## rhombohedral AgAlC₂O₆ [R-3]
DFT (LDA) results
volume: 10 Å3/atom

## rhombohedral Cu₃PS₃ [R3c]
DFT-PBEsol results
E_form: -0.2 eV/atom

## rhombohedral PbSnAs₂ (lead tin arsenide) [R3m]
vdW-DF results
remark: doubtful: it includes the strain energy of another functional's geometry
E_form: 0.0 eV/atom

## FeAs4 [C2/c], +4.5% biaxial strain in the (100) plane
DFT-PBEsol results
a: 5.341 Å
lattice constant b: 11.55 Å
cell length c: 12.37 Å
density: 6.197 g cm⁻³
average distance from each atom to its closest neighbor: 2.359 Å
min. As–1NN distance: 2.333 Å

## omega-phase titanium
DFT-PBEsol results
density: 4.825 g cm⁻³
average distance from each atom to its closest neighbor: 2.671 Å
a: 4.515 Å
cell length c: 2.799 Å
d_min(Ti–any atom): 2.607 Å
observed: a = 4.625, c = 2.813 Å (ω, hexagonal, 298 K); Ti (α, hexagonal, P63/mmc): density 4.5 g/cm³

## hexagonal lanthana [P-3m1]
GW (G0W0 from PBE) results
computed electronic band gap: 5.4 eV
observed: band gap 5.4 eV (single crystal, optical absorption edge)

## Ga4Se3S [P3m1], +1.8% shear strain between [11-20] and [0001]
PBE+D3(BJ) results
average distance from each atom to its closest neighbor: 2.443 Å
min. Ga–1NN distance: 2.392 Å
maximum first-shell bond length around gallium: 2.473 Å

## 4H-silicon carbide [P6₃mc], +2.4% biaxial strain in (0001), no Poisson relaxation
RPBE results
computed smallest direct gap: 3.312 eV
observed: unstrained SiC (cubic, F-43m): smallest direct gap 6.0 eV (300 K)

## monoclinic Pb₂SiGe₃ [Cm]
DFT (r2SCAN) results
density: 6.583 g cm⁻³
average distance from each atom to its closest neighbor: 2.510 Å
a: 14.11 Å
lattice constant b: 4.275 Å
cell length c: 6.108 Å
lattice angle β of the conventional cell: 115.2 deg

## monoclinic VPt₂Te₆ (vanadium platinum telluride) [C2/m]
PBE+D3(BJ) results
average distance from the Te site to its 3 nearest neighbors: 2.707 Å

## B2 ruthenium aluminide [Pm-3m]
PBEsol+SOC results
electronic density of states near the Fermi level (within about 0.2 eV): 0.769 states/eV per atom
avg. Fermi velocity vF: 5.601 10⁵ m/s

## monoclinic Mg₃ZnO₄ (magnesium zinc oxide) [P2/m]
DFT (r2SCAN) results
volume: 9 Å3/atom

## orthorhombic AlPb₂TaO₆ (aluminum lead tantalum oxide) [Amm2], in the ScPb₂TaO₆ lattice
hybrid DFT (HSE06) results
computed electronic band gap: 3.8 eV

## tetragonal YScN₂ (yttrium scandium nitride) [P4/mmm], uniaxially strained by -4.5% along [100]
DFT-PBE results
remark: without LO-TO splitting
highest Γ-point phonon frequency: 508 cm-1

## cubic LiIn₃ intermetallic [Pm-3m]
DFT (LDA) results
density: 6.773 g cm⁻³
average distance from each atom to its closest neighbor: 3.123 Å
a: 4.417 Å
average distance from the Li site to its 12 nearest neighbors: 3.123 Å

## In3GaO6 [R3]
MACE-MPA-0+D3(BJ) (machine-learned potential) results
volume: 12 Å3/atom

## orthorhombic Cd₃SSeTe [Imm2], +1% equibiaxial strain in (001)
DFT-PBE results
volume: 31 Å3/atom

## monoclinic Ga₆N₅As [Cm]
DFT-PBEsol results
electronic density of states near the Fermi level (within about 0.4 eV): 0.048 states/eV per atom

## monoclinic In₂Al₃As₅ (indium aluminum arsenide) [C2]
DFT (r2SCAN) results
computed electronic band gap: 1.3 eV

## indium monotelluride (InTe), ultrathin sheet
PET-OMAD-S (machine-learned potential) results
remark: without LO-TO splitting
highest Γ-point phonon frequency: 200 cm-1

## tetragonal Sc₂PBr [P4/mmm]
PET-MAD-S 1.6 (machine-learned potential) results
volume: 19 Å3/atom

## SnGeSi2O8 [Pm], -2.25% biaxial strain in the (100) plane, other dimensions held
DFT (r2SCAN) results
average distance from each atom to its closest neighbor: 1.804 Å
min. Sn–1NN distance: 1.964 Å
maximum first-shell bond length around tin: 2.035 Å

## cubic Sr₂CoMoO₆ (strontium cobalt molybdenum oxide) [Fm-3m], pressurized to 2 GPa
optB88-vdW results
electronic density of states near the Fermi level (within about 0.2 eV): 0.184 states/eV per atom
spin polarisation in the vicinity of the Fermi level: 98.04 %
largest single-site spin moment (m_max): 0.977 μB

## Pb2SnTiO6 [Pmm2], +6.75% shear strain between [100] and [001]
r2SCAN+rVV10 results
computed smallest direct gap: 2.359 eV